Calculated properties

[G0W0@HSE06] Rb3AuSn2O3 (P-3m1, no. 164), start: HSE06: smallest direct quasiparticle gap from G0W0 on top of HSE06 = 2.90 eV, difference between the lowest direct and fundamental band gaps (E_dir − Eg) from G₀W₀ on top of HSE06 = 0.25 eV
[r2SCAN+rVV10] Rb2LiCrI6 (P-3m1, no. 164): max. atomic moment = 3.08 μ_B, Js = 0.00 T, energetic preference for ferromagnetism over the lowest-lying alternative ordering = -5 meV per magnetic atom
[r2SCAN+D4] NH2Cl (Cmc2_1, no. 36): cell volume per atom = 12.0 Å3/atom
[r2SCAN+rVV10] ytterbium oxychloride (P2_13, no. 198): max. atomic moment = 0.92 μ_B, Js = 0.23 T, energetic preference for ferromagnetism over the lowest-lying alternative ordering = 1 meV per magnetic atom; vs experiment: YbOCl (layered trigonal R-3m): saturation moment per atom 0.5667 μB (single crystal, in a saturating field, in the basal plane, 1.8 K, vibrating sample magnetometry)